DFT results

Calculations on monoclinic Ba2Fe2Rh2BiAs3 [C2] with DFT-PBEsol yield a calculated band gap of 0.00 eV.
With PET-OMAD-S (machine-learned potential), we obtain for monoclinic RbBe2F5 [C2] a volume of 14.5 Å³/atom. As measured, RbBe2F5 (P1) has a volume of 14.31 Å³/atom (diffraction).